Computed values

r²SCAN gives KNi2Se2 (I4/mmm) (+2% biaxial strain in the (001) plane) a lowest zone-center optical phonon frequency (negative if imaginary) of -35.50 cm^-1.
HSE03 gives BeSiAs2 (R3m, No. 160) a theoretical minimum direct band gap of 0.825 eV.
PBE+D3(BJ) gives InAgF2Cl2 (P4mm) a cell parameter a of 3.702 Å, a lattice parameter c of 7.954 Å, a density of 5.051 g/cc, a mean distance to the closest neighbouring atom of 2.430 Å, a shortest bond length from F to its first coordination sphere of 2.112 Å and a first-shell F bond distance (max.) of 2.112 Å.
PBE gives CaHfFe4 intermetallic (P-6m2, No. 187) (FM spin arrangement) a cell parameter a of 5.051 Å, a lattice parameter c of 8.213 Å, a density of 8.088 g/cc and a mean distance to the closest neighbouring atom of 2.656 Å.
r²SCAN predicts that delta′-Al3Li (Pm-3m, No. 221) (remark: without LO-TO splitting) has a highest Γ-point phonon frequency of 373 cm^-1.
PBE predicts that MnFe2Pd9 intermetallic (P4/mmm, No. 123) (cell parameters taken from MnFe2Ni9) has a net magnetic moment μ of 1.01 Bohr magnetons per atom.
PBEsol gives GdAgPb intermetallic (P6_3/mmc, No. 194) a highest spin moment of any atom of 7.017 μ_B.
LDA predicts that TiSi2O6 (C222) (remark: doubtful: it includes the strain energy of another functional's geometry) has a formation energy from the elements of -3.07 eV per atom.
PBEsol0 predicts that scandium indium gallium nitride (ScInGaN3) (C2/c, No. 15) has a theoretical band gap of 3.28 eV.
r²SCAN gives Ge3Si5 (Cm, No. 8) (under an applied pressure of 6 GPa) a first-shell Ge bond distance (max.) of 2.394 Å and a ΔV/V of -5.790 %.
HSE06@PBE gives lanthanum yttrium oxide (LaYO3) (P-3m1, No. 164) ((10-10) biaxial strain, ε∥ = +1%, ε⊥ = 0) a theoretical band gap of 5.75 eV.
PBEsol predicts that BaS (Pm-3m) has a formation energy from the elements of -1.97 eV per atom. In experiments on BaS (Fm-3m), the formation enthalpy is -460 kJ/mol, or -2.384 eV/atom (298 K, tabulated standard enthalpy).
r2SCAN+SOC predicts that Ti3W3Al2C4 (P-3m1) (-2.25% biaxial strain in the (10-10) plane) has a density of electronic states g(E) within roughly 0.4 eV on either side of the Fermi level of 0.312 states/eV per atom.
r2SCAN+D3(BJ)-ATM predicts that α-LiSiNO ([010] axis strained uniaxially by -2.4%) has a reciprocal of the direction-averaged inverse hole effective mass of 2.176 m_0, a ΔE vs. the undeformed cell of 2.885 meV per atom and a uniaxial stress σ (positive in tension) of -4.110 GPa.
PBEsol predicts that molybdenum iridium germanide (MoIrGe) (P4/nmm, No. 129) has a density of electronic states g(E) within roughly 0.2 eV on either side of the Fermi level of 0.843 states/eV per atom.
PBE gives praseodymium nickel boride (PrNi4B) (P6/mmm, No. 191) a volume of 13.0 Å³/atom.
PBEsol predicts that titanium tantalum oxide (TiTaO4) (Cmmm, No. 65) has a density of electronic states g(E) within roughly 0.2 eV on either side of the Fermi level of 0.539 states/eV per atom, a spin polarisation near the Fermi level of 37.77 % and a highest spin moment of any atom of 0.394 μ_B.
PBEsol predicts that Hf3Si3N8 (R3, No. 146) (remark: without LO-TO splitting) has a highest Γ-point phonon frequency of 898 cm^-1.
SevenNet-0+D3(BJ) (machine-learned potential) predicts that hafnium zirconium selenide (Hf2ZrSe6) (P-3m1, No. 164) ((0001) plane strained biaxially by +0.8%) has a ΔE vs. the undeformed cell of 1.105 meV per atom and a direction-averaged in-plane stress σip (positive for tension) of 0.917 GPa.
SCAN predicts that silver selenide (AgSe) (Cccm, No. 66) (remark: doubtful: it includes the strain energy of another functional's geometry) has a ΔE relative to C2/c of -6.71 meV per atom.
PET-OMat-S (machine-learned potential) gives GeSi2O6 (C222) (+1.6% uniaxial strain along [001]) a ΔE vs. the undeformed cell of 0.988 meV per atom and a uniaxial stress σ (positive in tension) of 1.332 GPa.
mBJ gives YSi2TaO8 (I-4m2, No. 119) (applied [001]–[110] shear of +4.5%) a theoretical minimum direct band gap of 4.938 eV.
PBE+D3(BJ) predicts that diaspore (HAlO2) has a volume of 7.4 Å³/atom. When it is measured, the volume is 7.38 Å³/atom (diffraction).
MACE-MPA-0+D3(BJ) (machine-learned potential) gives Cu2O (Pn-3m) (+3% uniaxial strain along [111], other dimensions held) a lowest zone-center optical phonon frequency (negative if imaginary) of 54.74 cm^-1.
PBEsol predicts that Mn2GaAlPb2 intermetallic (P4mm, No. 99) has a volume of 18.3 Å³/atom.
mBJ predicts that Hg2SSe (P3m1, No. 156) ((0001) plane strained biaxially by +2%) has a theoretical band gap of 0.32 eV.
PET-OMat-S (machine-learned potential) gives BaNa2NCl (P4/mmm, No. 123) a volume of 24.9 Å³/atom.
PBE predicts that ZrSiO4 (Cmmm, No. 65) (cell parameters taken from ZrGeO4) has an electron effective mass of 0.45 m_0.
PBEsol gives B2 CdAu a volume of 18.3 Å³/atom. In experiments on it, the volume is 18.30 Å³/atom (diffraction).
PBEsol gives O3-NaScO2 (R-3m) (+3% biaxial strain in the (0001) plane) a cell parameter a of 3.245 Å, a lattice parameter c of 16.00 Å, a density of 3.412 g/cc, a mean distance to the closest neighbouring atom of 2.234 Å, a shortest bond length from Sc to its first coordination sphere of 2.158 Å and a first-shell Sc bond distance (max.) of 2.158 Å. In experiments on unstrained NaScO2 (R-3m), a = 3.166, c = 16.27 Å (diffraction).
GW (G0W0@PBE) gives cubic WO3 ([110] axis strained uniaxially by -1%) a theoretical band gap of 1.05 eV. In experiments on WO3 (P21/c), the band gap is 2.8 eV (n-type).
PET-OMAD-S (machine-learned potential) predicts that Nb3WMo3 intermetallic (R3m, No. 160) has a bulk modulus B of 208 GPa.